Simulation summary

* Er4CrGa12 (space group Im-3m): PBE V/N 18.6 Å3/atom
* ordered Sc0.4In0.2Al0.4N (space group C2/m), +1% (010) biaxial strain: PET-OMat-S (machine-learned potential) V/N 10.8 Å3/atom
* ordered PbTe0.5S0.5 (space group P4/mmm): SCAN V/N 30.6 Å3/atom
* LiBS2 (lithium metathioborate) (space group P3m1): SevenNet-l3i5 (machine-learned potential) V/N 15.0 Å3/atom
* Cu2O (space group Pn-3m): CHGNet 0.3.0 (machine-learned potential) V/N 13.1 Å3/atom [experimental value: volume = 12.97 Å³/atom (diffraction)]
* Cr3Fe3Ge2 (space group P-6m2): PBE V/N 12.1 Å3/atom
* TiSeS (space group P-3m1): PBE+D3(BJ) V/N 19.1 Å3/atom
* B1 cadmium telluride: r2SCAN V/N 28.2 Å3/atom [experimental value: CdTe (F-43m): volume = 34.01 Å³/atom (diffraction)]
* ZrN (zirconium nitride) (space group P6_3/mmc), NiAs-type before relaxation: revPBE V/N 12.8 Å3/atom [experimental value: ZrN (Fm-3m): volume = 11.99 Å³/atom (diffraction)]
* ferroelectric orthorhombic hafnium oxide, +1.6% (010) biaxial strain: WC V/N 11.2 Å3/atom [experimental value: unstrained HfO2 (P21/c): volume = 11.53 Å³/atom (diffraction)]
* ordered Hf0.5Ti0.5O2 (space group Pc), +0.5% (001) biaxial strain: PBE V/N 11.1 Å3/atom
* Eu2CoSn2O7 (space group P-42_1m): PBE+U V/N 17.1 Å3/atom
* InGa4N3As2 (space group R3m): PET-OMAD-S (machine-learned potential) V/N 16.3 Å3/atom
* ordered In0.25Ga0.25Al0.5P (space group R3m), -1% (0001) biaxial strain: GFN1-xTB (tight binding) V/N 22.4 Å3/atom
* Zr5CuSn3 (space group P6_3/mcm): SevenNet-l3i5 (machine-learned potential) V/N 21.4 Å3/atom
* SrGaAl2Si (space group P-3m1), uniaxially strained by +1% along [1-100]: PET-MAD-S 1.6 (machine-learned potential) V/N 23.3 Å3/atom
* BaCa2Ti3O9 (space group Cmmm), pressurized to 1.5 GPa: r2SCAN V/N 11.8 Å3/atom
* LiAsCr4O8 (space group I-4m2), -0.5% (001) biaxial strain: PET-OMat-S (machine-learned potential) V/N 11.2 Å3/atom
* Cd5HgSe6 (space group P-3m1): MACE-MPA-0 (machine-learned potential) V/N 23.9 Å3/atom
* Fe3Ni4Hg (space group Pmmm), -0.8% (001) biaxial strain: PBE V/N 12.4 Å3/atom
* SrCu2As2 (space group I4/mmm): PET-OMAD-S (machine-learned potential) V/N 18.4 Å3/atom
* ordered PbZr0.5Ti0.5O3 (space group P4/mmm), pressurized to 1.5 GPa: PET-OMAD-S (machine-learned potential) V/N 13.1 Å3/atom
* LiNbO3-type manganese titanate: MACE-MPA-0 (machine-learned potential) V/N 11.5 Å3/atom [experimental value: MnTiO3 (R-3): volume = 10.89 Å³/atom (diffraction)]
* PbCdS2 (space group P4/mmm), pressurized to 1.5 GPa: PBEsol V/N 23.0 Å3/atom